Computed values

When ZnV2O6H2 in Pnma is calculated with r²SCAN+U (remark: the magnetic order is undecided), the maximum local magnetic moment is 0.73 Bohr magnetons, the magnetization is 0.00 T and the energy change from FM to the most stable non-FM ordering is -9 meV per magnetic atom.
We ran r²SCAN+rVV10 on Bi3O4I in Pna2_1 and found that its mass density is 8.00 g/cm³, its energy relative to competing phases is 4 meV per atom and its cohesive energy of the solid is 3.84 eV atom⁻¹.
We ran PBEsol on V26Nb26TiYC54 in P-3m1 and found that its E_f is -0.5 eV atom⁻¹.
When Zr4Sc8Cs3O8N8(001) surface in Cm is calculated with r²SCAN+rVV10, the E_surf is 0.3 J/m^2.
When Gd3NiAlO7 in P63 is calculated with r2SCAN (remark: the magnetic order is undecided), the maximum local magnetic moment is 6.87 Bohr magnetons, the magnetization is 0.00 T and the energy change from FM to the most stable non-FM ordering is -2 meV per magnetic atom.
We ran r2SCAN on Ni4CuCa2Sr4O15 in C2 and found that its theoretical band gap is 0.0 eV.
When Mg4BaSi2(211) surface in P4_2/mnm is calculated with r2SCAN, the work function is 3.4 eV.
We ran r2SCAN on IrBe in Pm-3m and found that its atomic volume is 11 Å³/atom.
Experimentally, CdF2 (Fm-3m) has a volume of 13.03 Å³/atom (diffraction). When fluorite CdF2 in Fm-3m is calculated with r2SCAN, the atomic volume is 13 Å³/atom.
When La15Ge9O in P63mc is calculated with r2SCAN, the bulk modulus B_0 is 54 GPa.
When wurtzite BeTe is calculated with HSE06's gap, shifted by Allen-Heine-Cardona theory (r²SCAN) and a learned potential's expansion (of a structure that only it relaxed), the renormalized bandgap at 300 K with phonons from r²SCAN is 2.77 eV.
We ran r²SCAN+rVV10 on Ti2BaNa4Si10B2O30 in P-1 and found that its net magnetic moment μ is 0.0 μB/atom.